[r²SCAN] trigonal In2ZnNi2 (space group P-3m1): interband ε_2 averaged over 800–2500 nm = 16
[r²SCAN] tetragonal Zn3TiZr4 (space group P4/mmm): zz component of the Ti electric-field-gradient tensor in its principal axis system = 3.08 ×10²¹ V/m², electric field gradient asymmetry η at the titanium nucleus = 0.00, size of the Ti NMR quadrupolar coupling C_Q = 18.4 MHz, highest-frequency Ti NQR line = 3.94 MHz
[HSE06] monoclinic AuCuSe4 (space group P21/m): calculated E_g (direct) = 1.15 eV, calculated E_g^SOC = 0.51 eV, calculated direct gap E_g,dir with spin-orbit coupling included = 1.17 eV [expt.: optical gap 0.52 eV (roughly, at room temperature, by diffuse reflectance)]
[r2SCAN+U] triclinic CaFe2P4O14 (space group P-1): electron DOS effective mass = 11 m_e, N_c at 300 K = 9.4e+20 cm^-3, energy difference from the first conduction band to the next with the same spin = 0.07 eV, absolute energy difference between the majority- and minority-spin conduction band edges = 0.31 eV, m_h = 5.2 m_e, hole DOS mass m_dh = 7.2 m_e
[r²SCAN] LaFeIn2 (space group Cmcm): density of states at the Fermi energy = 0.48 per eV per atom
[HSE06] monoclinic CrBa2Cl6 (space group P21/c): largest absolute integrated magnetization in any Cr atomic sphere = 3.44 μ_B
[r²SCAN] orthorhombic NiZrSb (space group Pnma): zz component of the Zr electric-field-gradient tensor in its principal axis system = -3.51 ×10²¹ V/m², electric field gradient asymmetry η at the zirconium nucleus = 0.67, size of the Zr NMR quadrupolar coupling C_Q = 15.0 MHz, highest-frequency Zr NQR line = 4.18 MHz, zz component of the Ni electric-field-gradient tensor in its principal axis system = -1.69 ×10²¹ V/m², electric field gradient asymmetry η at the nickel nucleus = 0.60
[r²SCAN] tetragonal Sn3InZn4Ba2 (space group P-4m2): formation energy = -0.47 eV per atom
[r2SCAN shifted to the HSE06 gap] trigonal Nd2H2SeS (space group P-3m1): refractive index n (λ → ∞) = 2.66, high-frequency relative permittivity = 7.07, n(589 nm) = 2.84, birefringence Δn at long wavelengths = 0.090, birefringence Δn at 589 nm = 0.136, Abbe number = 10
[r²SCAN] Pd5AuGe (space group P4/mmm): imaginary part of the dielectric constant due to interband transitions at 3 eV = 12, imaginary part of the dielectric constant due to interband transitions at 5 eV = 5.5
[r2SCAN+U] Mg(VO)2(PO4)2 (space group C2/m): formation energy = -2.61 eV per atom
[r2SCAN+rVV10] rhombohedral Pb2LiCsBr6 (space group R3): distance to the convex hull = 85 meV atom⁻¹, energy of cohesion = 3.09 eV per atom, ρ = 4.86 g cm⁻³, formation energy with SOC = -1.282 eV per atom